Simulation summary

SrRuTeO6 (P312) (at 10 GPa) was studied in HSE06 hybrid DFT, where its lowest q = 0 optical phonon frequency ν<sub>opt</sub> (minus sign if imaginary) equals 133.2 cm⁻¹. Within DD-r2SCANH, NiY<sub>2</sub>SiO<sub>6</sub> (#148) is found to have a magnetization M of 0.20 μB/atom. Within GGA-PBEsol, BaMg<sub>2</sub>Bi<sub>2</sub> (#139) is found to have a mean atomic volume of 31.5 A^3/atom. Experimentally, BaMg2Bi2 (P-3m1) has a volume of 33.63 Å³/atom (diffraction). ordered K<sub>0.5</sub>Li<sub>0.5</sub>MgBi (#99) was studied in PET-OMat-S (machine-learned potential), where its lowest q = 0 optical phonon frequency ν<sub>opt</sub> (minus sign if imaginary) equals 44.99 cm⁻¹. L12 Fe<sub>3</sub>Ga (-2% biaxial strain in the (001) plane) was studied in PET-OMat-S (machine-learned potential), where its mean atomic volume equals 12.0 A^3/atom. As measured, unstrained Fe3Ga (Pm-3m) has a volume of 12.45 Å³/atom (diffraction). Ni<sub>6</sub>In<sub>5</sub>Sn (#155) was studied in HSE03, where its mean atomic volume equals 17.3 A^3/atom. La2PdCuGe2 (P-6m2) (at 6 GPa) was studied in r2SCAN meta-GGA, where its ΔV/V<sub>0</sub> equals -6.093 %. Within r2SCAN meta-GGA, Sr<sub>2</sub>Bi<sub>2</sub>O<sub>2</sub>Te<sub>3</sub> (#12) (remark: doubtful) is found to have a conduction-band effective mass of 0.34 m₀. Within MS0, Y<sub>2</sub>LuAlO (#123) is found to have a mean atomic volume of 20.6 A^3/atom. Within PET-MAD-S 1.6 (machine-learned potential), ordered Cd<sub>0.25</sub>Zn<sub>0.75</sub>S<sub>0.75</sub>Te<sub>0.25</sub> (#156) (remark: without LO-TO splitting) is found to have a highest-frequency Γ mode without LO–TO splitting of 330 cm⁻¹. Within r2SCAN meta-GGA, K<sub>4</sub>BeP<sub>2</sub> (#166) is found to have an enthalpy of formation of -0.52 eV atom⁻¹. Within CAM-B3LYP, InVO<sub>4</sub> (#88) is found to have a computed E<sub>g</sub>^dir of 6.540 eV. Within HSE06 hybrid DFT, Ca2MgN6C6O6 (R-3) is found to have a mass density of 2.771 g/cm³, a mean nearest-neighbor separation of 1.459 Å, a cell parameter a of 6.667 Å, a c-axis lattice parameter of 16.65 Å and an average distance from the Ca site to its 9 nearest neighbors of 2.652 Å. Within MS-B86bl, wurtzite BeO (-2% biaxial strain in the (10-10) plane) is found to have a mean atomic volume of 6.8 A^3/atom. In experiments on unstrained BeO (P63mc), the volume is 6.90 Å³/atom (diffraction). TaSn<sub>3</sub>S<sub>4</sub>Se<sub>4</sub> (#156) was studied in rVV10, where its mean atomic volume equals 23.9 A^3/atom. Within HISS, ZnGa<sub>2</sub>O<sub>4</sub> (#63) is found to have a computed E<sub>g</sub>^dir of 5.298 eV and a harmonic average of the effective mass of holes over crystal directions of 1.181 m₀. Within SCAN0, ordered ZnS<sub>0.25</sub>Se<sub>0.25</sub>Te<sub>0.5</sub> (#111) is found to have a computed E<sub>g</sub>^dir of 2.743 eV. Within HSE06 hybrid DFT, CsTiO6Cl (P312) (-2.4% biaxial strain in the (0001) plane) is found to have a computed VBM–CBM gap of 3.05 eV. ordered Zr<sub>0.5</sub>Ti<sub>1.5</sub>Mo<sub>3</sub>Cr (#160) was studied in GGA-PBEsol, where its incompressibility equals 206 GPa. GeSiC2 (P-4m2) (at 8 GPa) was studied in WC, where its computed E<sub>g</sub>^dir equals 1.803 eV. Within HISS, Pt (#225) (+1% uniaxial strain along [001]) is found to have a computed VBM–CBM gap of 0.00 eV. In experiments on unstrained Pt (Fm-3m), the band gap is 0 eV (a metal, no gap). Within r2SCAN+rVV10, KHSe (#107) is found to have an enthalpy of formation of -0.76 eV atom⁻¹. Experimentally, KHSe (R-3m) has a formation enthalpy of -150 kJ/mol, or -0.518 eV/atom. Within GGA-PBEsol, Sr<sub>2</sub>LaCu (#99) is found to have a bulk resistivity at room temperature of 138.5 micro-ohm cm. Within r2SCAN meta-GGA, ordered KNa<sub>0.5</sub>Li<sub>0.5</sub>ZnO<sub>2</sub> (#8) is found to have a mean atomic volume of 14.2 A^3/atom.